First-principles data

| Crystal | Symmetry | Case | Method | Remark | Maximum zone-center phonon frequency (no LO-TO splitting) [1/cm] | experiment |
|---|---|---|---|---|---|---|
| trigonal CuNi2Ir3 | #156 | - | PET-OMat-S (machine-learned potential) | without LO-TO splitting | 257 | - |
| orthorhombic Pd2V2GeSi | #26 | - | PBEsol | without LO-TO splitting | 413 | - |
| monoclinic Ga4Al2SbPAs4 | #8 | - | MACE-MPA-0 (machine-learned potential) | without LO-TO splitting | 385 | - |
| orthorhombic Ru2RhSc3Ge3 | #38 | - | SevenNet-l3i5 (machine-learned potential) | without LO-TO splitting | 270 | - |
| tetragonal MoZr2Cd | #123 | - | PET-OMat-S (machine-learned potential) | without LO-TO splitting | 202 | - |
| trigonal In4Ni3Pt2 | #156 | - | MACE-MPA-0 (machine-learned potential) | without LO-TO splitting | 247 | - |
| cubic Ni3CuS4 | #215 | - | PET-OMat-S (machine-learned potential) | without LO-TO splitting | 317 | - |
| hexagonal Zr3Hf3GeSi2 | #189 | - | PBEsol | without LO-TO splitting | 335 | - |
| triclinic C4H12I4N2 | #2 | at 4 GPa | PBEsol | without LO-TO splitting | 3060 | - |
| Ba2Mg4Si3GeO14 | Pm | - | MACE-MPA-0 (machine-learned potential) | without LO-TO splitting | 964 | - |
| BAl2P2As | P3m1 | - | PET-MAD-S 1.6 (machine-learned potential) | without LO-TO splitting | 674 | - |
| AgF2H | R-3m | - | PBEsol | doubtful; without LO-TO splitting | 1578 | - |
| monoclinic HfGe2Si3N8 | #9 | - | r2SCAN | without LO-TO splitting | 1027 | - |
| rhombohedral Mo6Ta | #166 | - | PBEsol | without LO-TO splitting | 235 | - |
| tetragonal CdLaCa | #107 | - | SevenNet-l3i5 (machine-learned potential) | doubtful: it relaxed to a cell whose proportions differ from the given one's by over 8%; without LO-TO splitting | 136 | - |
| orthorhombic Hg4MgSeTe4 | #44 | - | PET-OMAD-S (machine-learned potential) | without LO-TO splitting | 262 | - |
| In3BN4 | P-6m2 | - | PET-OMAD-S (machine-learned potential) | without LO-TO splitting | 841 | - |
| orthorhombic YAlCo | #62 | - | PET-OMat-S (machine-learned potential) | without LO-TO splitting | 326 | - |
| Y3Cu3SeS5 | P31m | - | PET-OMat-S (machine-learned potential) | without LO-TO splitting | 327 | - |
| Hf2Zr4MnSn2 | Amm2 | - | r2SCAN | without LO-TO splitting | 221 | - |
| tetragonal ZrSn2O4 | #135 | - | B3LYP | without LO-TO splitting | 641 | - |
| orthorhombic Ta3SiC | #63 | - | HSE06 | without LO-TO splitting | 763 | - |
| hexagonal Al2CuInO4 | #187 | - | PBEsol | without LO-TO splitting | 783 | - |
| Lu | P63/mmc | -0.75% uniaxial strain along [11-20] | HSE06 | without LO-TO splitting | 123 | - |
| orthorhombic CuAuTe | #63 | - | MACE-MPA-0 (machine-learned potential) | without LO-TO splitting | 197 | - |
| tetragonal Mg3BN3 | #123 | +1.5% biaxial strain in the (100) plane | HSE06 | without LO-TO splitting | 1772 | - |
| cubic GaSc3O | #221 | - | PBEsol | without LO-TO splitting | 532 | - |
| orthorhombic Zn5Ti3 | #47 | - | PET-OMat-S (machine-learned potential) | without LO-TO splitting | 262 | - |
| cubic Cu2Yb | #227 | - | PBEsol | without LO-TO splitting | 245 | - |
| AuCu2InSn4 | P-3m1 | - | MACE-MPA-0 (machine-learned potential) | without LO-TO splitting | 148 | - |
| orthorhombic PdSiTe | #29 | - | PBEsol | without LO-TO splitting | 341 | - |
| CO2-III | Cmce | at 6 GPa | LDA | without LO-TO splitting | 2403 | CO2 (alpha-CO2 (cubic), Pa-3): highest zone-centre phonon 2344 cm⁻¹ (film, 65 K, infrared transmission spectroscopy) |